Computed values

CuGeP<sub>2</sub> (I-42d, no. 122), (001)-plane biaxial strain: -1%
functional: DFT-PBEsol
mean atomic volume: 18.2 Å3/atom

Lu<sub>2</sub>CN<sub>2</sub>O<sub>2</sub> (P6<sub>3</sub>/mmc, no. 194)
functional: DFT (r2SCAN)
mean atomic volume: 13.2 Å3/atom

Sc<sub>2</sub>InAlN<sub>4</sub> (Cmmm, no. 65), (100)-plane biaxial strain: -2%
functional: DFT (LDA)
mean atomic volume: 10.3 Å3/atom

NaAgLiRhH<sub>6</sub> (F-43m, no. 216)
functional: DFT (LDA)
mean atomic volume: 8.3 Å3/atom

Ti<sub>3</sub>TaNi<sub>2</sub> (Fmm2, no. 42)
functional: r2SCAN+rVV10
mean atomic volume: 14.7 Å3/atom

vanadium(II) chloride (C2/m, no. 12)
functional: DFT (LDA)
mean atomic volume: 18.4 Å3/atom

tetragonal copper indium manganese selenide Cu2InMnSe4 (I-42m, #121)
functional: DFT-PBEsol
mean atomic volume: 22.5 Å3/atom

Sc<sub>2</sub>AgGa (Fm-3m, no. 225)
functional: DFT (LDA)
mean atomic volume: 18.3 Å3/atom

Ge<sub>3</sub>Pb<sub>3</sub>C<sub>2</sub> (R3m, no. 160)
functional: hybrid DFT (HSE06)
mean atomic volume: 21.5 Å3/atom

sulfur trioxide (P2<sub>1</sub>/c, no. 14)
functional: r2SCAN+D3(BJ)
mean atomic volume: 13.0 Å3/atom
expt.: volume = 13.78 Å³/atom (diffraction)

CuGaI<sub>4</sub> (I-4, no. 82), pressure: 1.5 GPa
functional: r2SCAN-L
mean atomic volume: 33.6 Å3/atom
expt.: CuGaI4 (I-4) at ambient pressure: volume = 35.91 Å³/atom (diffraction)

Ni<sub>2</sub>AgCuIn<sub>2</sub> (P3m1, no. 156)
functional: DFT (r2SCAN)
mean atomic volume: 15.1 Å3/atom

CIN (R3m)
functional: rVV10
mean atomic volume: 24.8 Å3/atom

aluminum tetraoxycarbide (Cmc2<sub>1</sub>, no. 36)
functional: DFT (LDA)
mean atomic volume: 12.1 Å3/atom
expt.: volume = 12.46 Å³/atom (diffraction)

Li<sub>2</sub>CdSiSeTe<sub>3</sub> (Cm, no. 8)
functional: hybrid DFT (HSE06)
mean atomic volume: 28.7 Å3/atom

silicon (C2/m, no. 12), ε_[100] = -1%, uniaxial
functional: PET-OMat-S (machine-learned potential)
mean atomic volume: 21.1 Å3/atom
expt.: unstrained Si (Fd-3m): volume = 20.02 Å³/atom (298 K, diffraction)

ScGaAl2N4 (Cmmm), +1.2% uniaxial strain along [100]
functional: TM
mean atomic volume: 9.5 Å3/atom

Bi2In2STe5 (R3m)
functional: rVV10
mean atomic volume: 32.8 Å3/atom

stannite Cu<sub>2</sub>CdSnTe<sub>4</sub>, ε_[100] = +1.5%, uniaxial
functional: DFT (r2SCAN)
mean atomic volume: 30.4 Å3/atom

Cd<sub>3</sub>As<sub>2</sub>O<sub>8</sub> (P-1, no. 2)
functional: HSEsol
mean atomic volume: 14.1 Å3/atom
expt.: Cd3As2O8 (P21/c): volume = 13.91 Å³/atom (diffraction)

spinel nickel germanate, pressure: 4 GPa
functional: hybrid DFT (HSE06)
mean atomic volume: 9.8 Å3/atom

TiMoS2Te2 (P-6m2)
functional: optB88-vdW
mean atomic volume: 22.3 Å3/atom

Ti<sub>2</sub>CoAl<sub>3</sub> (R-3m, no. 166), pressure: 4 GPa
functional: SevenNet-l3i5 (machine-learned potential)
mean atomic volume: 14.3 Å3/atom

TiCu<sub>3</sub> (Pmmn, no. 59), ε_[100] = -0.5%, uniaxial
functional: DFT-PBEsol
mean atomic volume: 12.4 Å3/atom

Ga<sub>6</sub>Se<sub>5</sub>S (P3m1, no. 156), pressure: 1.5 GPa
functional: HSE06+D3(BJ)
mean atomic volume: 22.3 Å3/atom

Cd<sub>3</sub>Zn<sub>3</sub>Se<sub>5</sub>Te (P3m1, no. 156)
functional: PBEsol+D3
mean atomic volume: 25.8 Å3/atom

SnGe3Pb8 (P3m1)
functional: DFT (r2SCAN)
mean atomic volume: 36.3 Å3/atom

Tl2PdClBr3 (Amm2)
functional: SCAN+rVV10
mean atomic volume: 32.3 Å3/atom

Pt<sub>2</sub>Cu (C2/c, no. 15)
functional: r2SCAN+SOC
mean atomic volume: 14.2 Å3/atom

Mg<sub>2</sub>STe (R3m, no. 160), (0001)-plane biaxial strain: +3%
functional: PET-MAD-S 1.6 (machine-learned potential)
mean atomic volume: 28.8 Å3/atom

W<sub>3</sub>S<sub>8</sub>O (Cmmm, no. 65), pressure: 2 GPa
functional: DFT (r2SCAN)
mean atomic volume: 25.7 Å3/atom

TaNb<sub>2</sub>AlB<sub>8</sub> (P6/mmm, no. 191)
functional: DFT (r2SCAN)
mean atomic volume: 9.1 Å3/atom